We ran r2SCAN on orthorhombic RuBrCl$_{2}$ in No. 40 and found that its Weiss temperature θ$_{W}$ is 26 K.
When rhombohedral Sn$_{4}$Ir$_{2}$Ni in No. 166 is calculated with r2SCAN, the size of the Ir NMR quadrupolar coupling C$_{Q}$ is 392 MHz and the highest nuclear quadrupole resonance frequency of iridium is 196 MHz.
When monoclinic Ga$_{2}$CuSr$_{8}$ in No. 12 is calculated with r2SCAN, the 3d orbital population per Cu atom (occupied states) is 9.9, the copper 3d band centre (filled states only, Fermi level at zero) is -2.45 eV, the 4s orbital population per Ga atom (occupied states) is 1.7, the gallium 4s band centre (filled states only, Fermi level at zero) is -5.52 eV, the 4p orbital population per Ga atom (occupied states) is 3.7 and the gallium 4p band centre (filled states only, Fermi level at zero) is -0.85 eV.
When hexagonal Os$_{3}$W in No. 194 is calculated with r2SCAN, the Os-site V$_{zz}$ is -8.36 ×10²¹ V/m², the (V$_{xx}$ − V$_{yy}$)/V$_{zz}$ at the Os site is 0.34, the size of the Os NMR quadrupolar coupling C$_{Q}$ is 174 MHz and the highest nuclear quadrupole resonance frequency of osmium is 88.5 MHz.
When a Sb vacancy defect ($\mathrm{Vac_{Sb}}$) in cubic Al$_{4}$Sb$_{3}$As in No. 215 is calculated with DD-RSH-CAM, the transition level (3+/1+) above E$_{v}$ is 0.04 eV, the transition level (3+/1+) below E$_{c}$ is 1.44 eV, the transition level (1+/1-) above E$_{v}$ is 0.64 eV and the transition level (1+/1-) below E$_{c}$ is 0.84 eV.
We ran r2SCAN+rVV10 on orthorhombic AuYSrTe$_{3}$ in No. 62 and found that its Au-site V$_{zz}$ is -7.24 ×10²¹ V/m², its (V$_{xx}$ − V$_{yy}$)/V$_{zz}$ at the Au site is 0.25, its size of the Au NMR quadrupolar coupling C$_{Q}$ is 95.8 MHz and its highest nuclear quadrupole resonance frequency of gold is 48.4 MHz.
We ran r2SCAN on the 193Ir Mössbauer spectrum of Y2ScIr2 in P4/mbm and found that its Mössbauer quadrupole splitting of iridium is -2.53 mm/s, its Ir-site V$_{zz}$ is -16.3 ×10²¹ V/m² and its (V$_{xx}$ − V$_{yy}$)/V$_{zz}$ at the Ir site is 0.19.
When orthorhombic InLaS$_{3}$ in No. 62 is calculated with r2SCAN + spin-orbit coupling (remark: The undoped crystal's own electrons and holes change the coefficient by 10 μV/K or more up to 10¹⁸ per cm³ at 900 K, and the second set's often at heavier doping and lower temperature too. Those values hang on the gap, and on giving electrons and holes the same relaxation time. r2SCAN usually makes a gap too narrow. HSE06 gives these bands a gap of 1.79 eV), the S$_{a}$ (undoped, 600 K) is 74 μV K⁻¹, the intrinsic S$_{bb}$(600 K) is -481 μV K⁻¹ and the Seebeck coefficient S$_{c}$ of the undoped material at 600 K is -1092 μV K⁻¹.
We ran r2SCAN + spin-orbit coupling on tetragonal AgPt$_{6}$Cr in No. 123 and found that its Cr orbital moment for magnetization along the c axis is 0.097 μ_B.
When Co3Pt2Ga8 in Cmmm is calculated with r2SCAN, the Pt-site V$_{zz}$ is -7.38 ×10²¹ V/m² and the (V$_{xx}$ − V$_{yy}$)/V$_{zz}$ at the Pt site is 0.21.
When orthorhombic CoNbAs$_{2}$ in No. 62 is calculated with r2SCAN, the energy above the hull (EAH) is 42 meV per atom.
When P4$_{2}$/mnm tin dioxide (101) on top of P2$_{1}$/c bismuth oxide (010) is calculated with r2SCAN+rVV10 with HSE06 band edges (remark: this method missed its lab check), the conduction band offset ΔE$_{c}$ (positive if lower in Bi$_{2}$O$_{3}$) is -1.72 eV.
When Er2FeSi2 in C2/m, #12 is calculated with r2SCAN, the Curie-Weiss temperature Θ$_{CW}$ (4f moments not included) is -260 K.
When tetragonal PtFe$_{2}$CrN in No. 123 is calculated with r2SCAN + spin-orbit coupling, the Fe orbital moment for magnetization along the c axis is 0.065 μ_B, the N orbital moment for magnetization along the c axis is 0.007 μ_B, the Cr orbital magnetic moment (spin quantization axis along a) is 0.001 μ_B and the Fe orbital magnetic moment (spin quantization axis along a) is 0.051 μ_B.
When orthorhombic ZnPtMg$_{2}$ in No. 63 is calculated with r2SCAN, the spectral width of the hyperbolic regime is 0.00 eV.
We ran r2SCAN+rVV10 on I-42d MgGeAs2(001) on P-4m2 AlInAs2(001) [zincblende (100)] (remark: not checked against measurements) and found that its valence band offset ΔE$_{v}$ (positive if lower in AlInAs$_{2}$) is 0.01 eV and its conduction band offset ΔE$_{c}$ (positive if lower in AlInAs$_{2}$) is 0.09 eV.
We ran r2SCAN+rVV10 on Au2SnTe in P21/m and found that its Au-site V$_{zz}$ is 19.9 ×10²¹ V/m², its (V$_{xx}$ − V$_{yy}$)/V$_{zz}$ at the Au site is 0.66, its size of the Au NMR quadrupolar coupling C$_{Q}$ is 263 MHz and its highest nuclear quadrupole resonance frequency of gold is 141 MHz.
When orthorhombic CuCoZr$_{2}$ in No. 38 is calculated with r2SCAN + spin-orbit coupling, the magnetocrystalline anisotropy constant is 0.15 MJ/m³ and the E$_{MAE}$ is 0.062 meV per magnetic atom.
When Ti2PdBi in P-3m1 is calculated with r2SCAN, the Néel temperature is 140 K, the molecular-field ordering temperature is 314 K, the Weiss temperature θ$_{W}$ is 298 K and the total magnon bandwidth W$_{mag}$ is 294 meV.
When Tm on La's site in La2SiO4Se in Pbcm (site 4c at 0.11 0.25 0, in the growth that favours it most) is calculated with r2SCAN with HSE06 band edges (remark: further charges may be stable), the energy of formation for net charge 0 with the electron chemical potential at the VBM is 0.64 eV.
When CuAuGa2 in Imm2 is calculated with r2SCAN, the Au-site V$_{zz}$ is -9.29 ×10²¹ V/m² and the (V$_{xx}$ − V$_{yy}$)/V$_{zz}$ at the Au site is 0.58.
We ran r2SCAN on orthorhombic CrTa$_{14}$Ti in No. 65 and found that its mean spins by Hirshfeld partitioning (Cr) is 2.31 μB.
When the Mössbauer signal from 197Au nuclei in orthorhombic In$_{2}$AuSe in No. 36 is calculated with r2SCAN+rVV10, the Mössbauer quadrupole splitting of gold is 1.95 mm/s, the Au-site V$_{zz}$ is 18.1 ×10²¹ V/m² and the (V$_{xx}$ − V$_{yy}$)/V$_{zz}$ at the Au site is 0.29.
When Sc5CoAu2 in Pbam is calculated with r2SCAN, the size of the Au NMR quadrupolar coupling C$_{Q}$ is 384 MHz and the highest nuclear quadrupole resonance frequency of gold is 196 MHz.
When monoclinic Ga$_{3}$Ir$_{2}$La$_{2}$ in No. 12 is calculated with r2SCAN, the size of the Ir NMR quadrupolar coupling C$_{Q}$ is 446 MHz and the highest nuclear quadrupole resonance frequency of iridium is 227 MHz.
We ran r2SCAN+rVV10 on BiBrTe on TiNBr and found that its interfacial dipole is 0.019 eV.
We ran r2SCAN on cubic Rh$_{7}$La$_{4}$P$_{6}$ in No. 229 and found that its shear modulus μ is 40.1 GPa, its Young's modulus E is 109 GPa and its universal anisotropy index A^U is 3.3.
We ran r2SCAN+rVV10 with HSE06 band edges on Fm$\bar{3}$m lead telluride (110) on top of Pm$\bar{3}$m potassium magnesium hydride (110) (remark: this method missed its lab check) and found that its conduction band offset ΔE$_{c}$ (positive if lower in KMgH$_{3}$) is -1.57 eV.
When AgCuS in Cmcm is calculated with GW (G0W0 from r2SCAN), the calculated minimum vertical gap between the valence and conduction bands is 0.90 eV, the quasiparticle renormalization factor Z at the VBM is 0.71, the Z$_{CBM}$ is 0.75, the calculated energy gap including spin-orbit interaction is 0.89 eV and the calculated minimum direct band gap with spin-orbit coupling is 0.91 eV. Experiment gives AgCuS (room-temperature orthorhombic (beta), Cmc21) a band gap of 1.25 eV (powder, 300 K, diffuse reflectance) and a band gap of 0.9 eV (optical diffuse reflectance).
We ran r2SCAN on tetragonal GaAuTi$_{2}$ in No. 123 and found that its Weiss temperature θ$_{W}$ is 164 K.
We ran HSE06 + spin-orbit coupling on the Al$_{0.125}$Ga$_{0.875}$N/In$_{0.25}$Al$_{0.75}$N heterojunction, strained to GaN (0001) (remark: this method failed a lab check: barrier for holes) and found that its valence band offset ΔE$_{v}$ (positive if lower in In$_{0.25}$Al$_{0.75}$N) is 0.205 eV.
We ran r2SCAN on orthorhombic MnMg$_{3}$O$_{4}$ in No. 65 and found that its Néel temperature is 55 K, its molecular-field ordering temperature is 132 K, its Weiss temperature θ$_{W}$ is -140 K, its total magnon bandwidth W$_{mag}$ is 14 meV, its maximum magnon velocity v$_{max}$ is 6.5 km s⁻¹ and its lowest spin-wave speed c$_{min}$ is 1.8 km s⁻¹.